| Formula | Symmetry | Case | Theory | Computed band gap [eV] | lab value |
|---|---|---|---|---|---|
| rhombohedral Al7P4As3 | R3, #146 | - | DD-r2SCANH | 2.5 | - |
| Sr4PBiO | I4mm | - | DFT-PBEsol | 1.0 | - |
| LaFe2Ge2 | I4/mmm | - | PBEsol+DMFT | 0.0 | band gap = 0 eV (a metal, no gap) |
| scheelite-type ZrGeO4 | - | -1.6% equibiaxial strain in (100) | hybrid DFT (HSE06) | 5.8 | - |